crystal & space group & case & functional & remark & result & expt. \\
\hline
hexagonal Ag3Au & P63/mmc, #194 & - & PBEsol+SOC & - & computed band gap 0.0 eV & - \\
tetragonal LuNaO2 & I41/amd, #141 & - & LAK & - & V/N 13 A^3/atom & - \\
tetragonal Pd2SrP4 & I4/mmm, #139 & - & PET-MAD-S 1.6 (machine-learned potential) & - & elastic stiffness coefficient c44 22.87 GPa; isotropic Poisson ratio (VRH) 0.342; longitudinal wave velocity of the polycrystalline aggregate 5.126 km/s; aggregate shear-wave velocity VS 2.511 km/s; Debye temperature ΘD from the average sound velocity 312.4 K & - \\
hexagonal CuSrSb & P-6m2, #187 & fixed SrPtSb cell & PBEsol & doubtful & electron-phonon resistivity at 300 K 57 μΩ·cm & - \\
trigonal PbNa2S2 & P-3m1, #164 & - & WC & - & V/N 24 A^3/atom & - \\
tetragonal Al2Ag2La & I4/mmm, #139 & (110) in-plane biaxial strain of +0.75% & HSE06 & without LO-TO splitting & ω_max(Γ) 332 cm^-1 & - \\
monoclinic Cu2CaBaAsP & C2/m, #12 & - & HSE06 & doubtful & computed direct gap Eg,dir 0.238 eV & - \\
orthorhombic NbSi2 & Cmcm, #63 & (001) in-plane biaxial strain of +1.2% & r2SCAN & - & average DOS within approximately ±0.2 eV of the Fermi level 0.386 states/eV per atom; strain energy 3.854 meV atom⁻¹; direction-averaged in-plane stress σip (positive for tension) 3.383 GPa & - \\
orthorhombic MoTa5 & Cmmm, #65 & - & r2SCAN & - & wavenumber of the lowest-lying optical phonon at the Brillouin zone centre (negative if imaginary) 92.19 cm^-1 & - \\
NaTlS5 & Cm & - & PBEsol & - & CBM effective mass 0.57 m_0 & - \\
monoclinic GaZnCuSe3 & Cm, #8 & - & PET-MAD-S 1.6 (machine-learned potential) & - & V/N 22 A^3/atom & - \\
tetragonal Al2FeMn & P4/mmm, #123 & +2% biaxial strain parallel to (100), zero out-of-plane strain & LDA (VWN) & - & net magnetic moment μ 0.6 μB/atom & unstrained Al2FeMn (alloy, Pm-3m): saturation moment per atom 0.44 μB (2 K, SQUID) \\
orthorhombic Zn2GeO4 & Cmmm, #65 & - & MACE-MPA-0 (machine-learned potential) & - & enthalpy of formation -1.6 eV atom⁻¹ & - \\
AlSbO4 & Cmcm & on the lattice of AlAsO4 & evGW0@r2SCAN & - & computed band gap 4.1 eV & - \\
rhombohedral ZnCuNiY & R3m, #160 & - & HSE06 & - & wavenumber of the lowest-lying optical phonon at the Brillouin zone centre (negative if imaginary) 99.88 cm^-1 & - \\
TlCdRhCl6 & P312 & -1% biaxial strain in the (10-10) plane & optB88-vdW & - & computed band gap 1.3 eV & - \\